Within r2SCAN, Pr₂Pa₂O₇ [Fd-3m] is found to have a volume of 15.3 Å³ per atom.
TiFeCoAl [F-43m] was studied in r2SCAN+rVV10, where its volume equals 11.9 Å³ per atom.
Within r2SCAN, chromium aluminum carbide MAX phase is found to have a volume of 11.3 Å³ per atom.
Pd₂In₂Ga [P-3m1] was studied in r2SCAN, where its volume equals 18.6 Å³ per atom.
Within r2SCANh, TlSc₂₄In₇S₄₈ [R3] is found to have a volume of 21.4 Å³ per atom.
Within PBEsol, HfTa₅C₆ [C2/m] is found to have a volume of 11.1 Å³ per atom.
Cu₈Ga₇TcO₁₆ [P1] was studied in r2SCAN, where its volume equals 11.7 Å³ per atom.
Zn₁₂Mo₁₁SeO₄₈ [C2] was studied in r2SCANh, where its volume equals 10.8 Å³ per atom.
Pt₂Sn₃ [P6₃/mmc] was studied in r2SCAN+rVV10, where its volume equals 21.3 Å³ per atom. In the lab, it shows a volume of 21.08 Å³/atom (diffraction).
Li₃Ni₂In₃ [R3m] was studied in r2SCAN, where its volume equals 15.5 Å³ per atom.
Within r2SCAN, LaScSi [I4/mmm] (no spin) is found to have a volume of 25.5 Å³ per atom.
Within r2SCAN+rVV10, CsTl₄Bi₂ [P4₂/mnm] is found to have a volume of 35.5 Å³ per atom.
Within r2SCAN, Sc₂AlHf₂N₃ [P6₃/mmc] is found to have a volume of 13.5 Å³ per atom.
magnesium telluride [F-43m] was studied in r2SCAN, where its volume equals 33.8 Å³ per atom. When MgTe (P63mc) is measured, the volume is 33.00 Å³/atom (diffraction).
Within r2SCAN+rVV10, MnMo₂Se₄ [C2/m] is found to have a volume of 19.4 Å³ per atom.
Within r2SCAN, Cu₂Al₂Se₃S [C2] is found to have a volume of 20.7 Å³ per atom.
AsTeSe [C2/m] was studied in rev-vdW-DF2, where its volume equals 28.0 Å³ per atom.
Nb₂Ga₃Al₃ [P-4m2] was studied in r2SCAN, where its volume equals 15.6 Å³ per atom.
HfMoN₂ [Pnma] was studied in r2SCAN, where its volume equals 10.8 Å³ per atom.
Pd₈SbAs₂ [C2/m] was studied in r2SCAN, where its volume equals 15.9 Å³ per atom.
Within r2SCAN+rVV10, K₃Sb₂Cl₉ [Pnma] is found to have a volume of 30.2 Å³ per atom.
Within HSE06, Ag₂MgSiTe₄ [I-4] is found to have a volume of 31.4 Å³ per atom.
famatinite InGa₃As₄ was studied in r2SCAN, where its volume equals 24.1 Å³ per atom.
Within HSEsol, Ag₁₆Ga₈Al₈Se₃₁S [P1] is found to have a volume of 23.9 Å³ per atom.